We ran r2SCAN-L on BaCu₂P₄ in No. 70 (remark: doubtful: it includes the strain energy of another functional's geometry) and found that its E_f is -0.4 eV/atom.
We ran r²SCAN on the (001) surface of SrMg2Ag in Cmcm (16.9 Å film) and found that its WF is 3.3 eV.
We ran GGA-PBEsol on the (112̄0) face of CRhV₂ in No. 194 (film 5.7 angstroms in thickness) and found that its surface energy per unit area is 3.2 J/m2.
When a 2D slab of PdSe₄Sn is calculated with HSEsol, the electron affinity is 5.1 eV.
When W2Mo8Cr in C2/m is calculated with r²SCAN, the cell parameter a is 15.95 Å, the b lattice parameter is 3.132 Å, the c-axis length is 7.006 Å, the theoretical density is 11.68 g cm⁻³, the ⟨dNN⟩ is 2.690 Å and the lattice angle β of the conventional cell is 105.3 degrees.
When the (112̄0) face of AsCuSr in No. 194 (film 6.3 angstroms in thickness) is calculated with GGA-PBEsol, the electron affinity is 3.6 eV.
When a germanium atom occupying a sulfur lattice site in zinc blende cadmium sulfide in No. 216 (1 out of 16) is calculated with DD-PBE0, the calculated E_gap (HOMO-LUMO) is 0.000 eV, the total spin magnetic moment of the cell is 2 μB and the highest spin moment of any atom is 0.517 μB.
We ran r2SCAN+rVV10 on YAB (Al₃B₄O₁₂Y) and found that its calculated largest spacing between adjacent energy levels near the Fermi level is 6.083 eV and its calculated E_gap (HOMO-LUMO) is 6.083 eV. In experiments on it, the optical gap is 7.5 eV (ultraviolet transmission cutoff).
We ran r²SCAN on a palladium atom occupying a platinum lattice site in Cr3Si-type PtTa₃ (1 out of 8) and found that its ΔE_sub is 1.2 eV.
We ran LDA on Fe₅Si in No. 123 and found that its net magnetic moment μ is 1.9 Bohr magnetons per atom.
We ran GGA-PBEsol on CrCoNiPt in Pmmm (remark: doubtful) and found that its volume is 12 Å3/atom.
We ran HSE on AgIn₄Zr₅ in No. 123 and found that its electronic density of states near the Fermi level (within about 0.2 eV) is 0.501 states/eV per atom.
When the (11-20) surface of KNaHg2Br6 in R-3 (14.2 Å film) is calculated with LDA, the ionization potential (IP) is 6.8 eV.
We ran BLYP on the (001) face of LaRuSn in No. 12 (film 5.0 angstroms in thickness) and found that its WF is 1.9 eV.
When the (110) face of SeTe₂Y₃ in No. 139 (film 8.9 angstroms in thickness) is calculated with r2SCAN+SOC, the electronic density of states near the Fermi level (within about 0.2 eV) is 0.524 states/eV per atom.
We ran r2SCAN+rVV10 on a neutral manganese antisite on the silicon site (5-fold site) in LaMn₄Si₄Y in No. 123 (supercell size: 30 atoms) and found that its electronic density of states near the Fermi level (within about 0.4 eV) is 0.637 states/eV per atom, its spin polarization near the Fermi level is -25.48 %, its total spin magnetic moment of the cell is 31.27 μB and its highest spin moment of any atom is 3.174 μB.
We ran HSE06+D3 on InSSb in No. 8 and found that its cell parameter a is 12.76 Å, its b lattice parameter is 4.007 Å, its c-axis length is 7.350 Å, its theoretical density is 5.316 g cm⁻³, its ⟨dNN⟩ is 2.604 Å and its lattice angle β of the conventional cell is 116.7 degrees.
We ran HSE on the (100) surface of MgMnCu2S4 in I-42m (5.3 Å film) (remark: doubtful) and found that its calculated band gap is 0.4 eV.
When a bismuth atom occupying a tungsten lattice site in ditungsten boride in No. 140 (1 out of 16) is calculated with LDA (remark: doubtful: it includes the strain energy of another functional's geometry), the ΔE_sub is 5.0 eV.
We ran PBEsol+SOC on a rhenium atom occupying a magnesium lattice site in antifluorite magnesium germanide in No. 225 (1 out of 16) (remark: doubtful) and found that its total spin magnetic moment of the cell is 0.981 μB and its highest spin moment of any atom is 0.530 μB.
When a fluorine atom occupying an oxygen lattice site (4-fold site) in fergusonite gadolinium tantalate in No. 15 (6.25% F doping) is calculated with HSE, the calculated largest spacing between adjacent energy levels near the Fermi level is 4.845 eV, the calculated E_gap (HOMO-LUMO) is 0.404 eV and the highest spin moment of any atom is 6.937 μB.
When ScWN3 in P21/m is calculated with r²SCAN, the E_f is -1.2 eV/atom.
When the (010) face of BaP₂SrZn in No. 36 (film 8.3 angstroms in thickness) is calculated with r²SCAN, the electron affinity is 1.3 eV.
We ran r²SCAN on a bismuth atom occupying a tungsten lattice site (site 2 of 2) in tungsten mononitride in No. 186 (1 out of 16) and found that its cell parameter a is 5.798 Å, its c-axis length is 5.825 Å, its average nearest-neighbor distance at the 6-coordinate dopant site is 2.432 Å and its ΔV_atom/V_atom is 3.867 %.
When La substituting for Ca in Ca2YCu4Ge4 in C2/m (1 in 6) is calculated with HSE, the ΔE_sub is -1.0 eV.
When a neutral zinc vacancy defect in Ni₆TiZn in No. 123 (supercell size: 32 atoms) is calculated with r2SCAN+rVV10, the electronic density of states near the Fermi level (within about 0.4 eV) is 0.656 states/eV per atom, the spin polarization near the Fermi level is -57.19 %, the total spin magnetic moment of the cell is 7.048 μB and the highest spin moment of any atom is 0.443 μB.
We ran GGA-PBEsol on La₂N₂Pt in No. 139 and found that its C44 is 40.01 GPa, its Poisson's ratio νH in the Hill approximation is 0.306, its polycrystalline P-wave velocity is 4.647 km/s, its polycrystalline shear wave velocity is 2.456 km/s and its Debye temperature derived from elastic moduli is 315.9 K.
When AlCu₂IrSc₄ in No. 166 is calculated with GGA-PBEsol, the electronic density of states near the Fermi level (within about 0.4 eV) is 0.621 states/eV per atom.
We ran r²SCAN on Heusler Rh2CuSn in Fm-3m and found that its cell parameter a is 6.154 Å, its theoretical density is 11.06 g cm⁻³, its ⟨dNN⟩ is 2.665 Å and its shortest interatomic contact is 2.665 Å. As measured, it has a = 6.146 Å (L21 Heusler, powder, 298 K).
When the (100) face of CdSSe₂Zn₂ in No. 119 (film 10.0 angstroms in thickness) is calculated with PET-MAD-S 1.6+D3(BJ) (machine-learned potential), the surface energy per unit area is 0.6 J/m2.
When the (010) face of CdMg₂Se₃ in No. 9 (film 12.7 angstroms in thickness) is calculated with LDA, the ionization potential (IP) is 6.3 eV.
We ran HSE on a germanium atom occupying an antimony lattice site in InMg₂N₄Sb in No. 31 (1 out of 4) (remark: doubtful: it includes the strain energy of another functional's geometry) and found that its ΔE_sub is 0.8 eV.